crystal, space group, theory, remark, result, observed
KHgBr3, R3c, DFT (PBE), -, crystal density 4.610 g/cc; average nearest-neighbor distance ⟨d_NN⟩ 2.889 Å; lattice constant a 7.878 Å; unit cell dimension c 19.27 Å; avg. NN distance at the Hg site (6 neighbors) 2.881 Å, -
rock-salt HgTe, "Fm-3m, cubic", DFT (PBEsol), -, crystal density 10.07 g/cc; average nearest-neighbor distance ⟨d_NN⟩ 3.003 Å; lattice constant a 6.005 Å; minimum pair distance r_min around Hg sites 3.003 Å, "HgTe (zincblende, F-43m): density 8.21 g/cm³"
fcc Li, -, DFT (PBE), -, crystal density 0.573 g/cc; average nearest-neighbor distance ⟨d_NN⟩ 3.053 Å; lattice constant a 4.318 Å; avg. NN distance at the Li site (12 neighbors) 3.053 Å, "density 0.5445 g/cm³ (ccp, 78 K), a = 4.379 Å (β, fcc)"
As2Ga4NP, "I-4, tetragonal", r2SCAN meta-GGA, -, crystal density 5.256 g/cc; average nearest-neighbor distance ⟨d_NN⟩ 2.160 Å; lattice constant a 5.338 Å; unit cell dimension c 10.50 Å; mean first-shell distance ⟨R⟩ for the Ga site 2.008 Å, -
Fe3Mn4Pd3Pt2, "P2/m, monoclinic", DFT (PBEsol), not the ground state, crystal density 11.26 g/cc; average nearest-neighbor distance ⟨d_NN⟩ 2.635 Å; lattice constant a 5.336 Å; length of lattice vector b 3.731 Å; unit cell dimension c 8.534 Å; interaxial angle β in the conventional cell 107.8 deg, -
CN2Zr3, "C2/m, monoclinic", r2SCAN meta-GGA, -, crystal density 7.006 g/cc; average nearest-neighbor distance ⟨d_NN⟩ 2.300 Å; lattice constant a 10.35 Å; length of lattice vector b 4.625 Å; unit cell dimension c 6.548 Å; interaxial angle β in the conventional cell 108.4 deg, -
Ba2NbO6Sn, "P4/mmm, tetragonal", DFT (PBE), -, crystal density 6.255 g/cc; average nearest-neighbor distance ⟨d_NN⟩ 2.221 Å; lattice constant a 6.069 Å; unit cell dimension c 4.196 Å; avg. NN distance at the Nb site (6 neighbors) 2.020 Å, -
Ag3Hg, "Pm-3m, cubic", DFT (PBEsol), -, crystal density 12.35 g/cc; average nearest-neighbor distance ⟨d_NN⟩ 2.921 Å; lattice constant a 4.131 Å; avg. NN distance at the Ag site (12 neighbors) 2.921 Å, Ag3Hg (luanheite): density 12.57 g/cm³ (from X-ray cell)
B2 AlRu, Pm-3m, DFT (PBEsol), -, crystal density 8.034 g/cc; average nearest-neighbor distance ⟨d_NN⟩ 2.581 Å; lattice constant a 2.980 Å; avg. NN distance at the Al site (8 neighbors) 2.581 Å, "density 7.95 g/cm³ (B2), a = 2.992 Å (quoted from Fleischer et al.)"
CoFeNi6, Fm-3m, DFT (PBEsol), -, crystal density 9.236 g/cc; average nearest-neighbor distance ⟨d_NN⟩ 2.457 Å; lattice constant a 6.951 Å; avg. NN distance at the Co site (12 neighbors) 2.457 Å, -
Cu2Si4VY, "P4mm, tetragonal", DFT (PBEsol), -, crystal density 5.327 g/cc; average nearest-neighbor distance ⟨d_NN⟩ 2.492 Å; lattice constant a 3.588 Å; unit cell dimension c 9.185 Å; avg. NN distance at the V site (12 neighbors) 2.657 Å, -
CaFeLaO6Ti, "F-43m, cubic", r2SCAN meta-GGA, -, crystal density 5.333 g/cc; average nearest-neighbor distance ⟨d_NN⟩ 2.096 Å; lattice constant a 7.784 Å; avg. NN distance at the Ca site (12 neighbors) 2.752 Å, -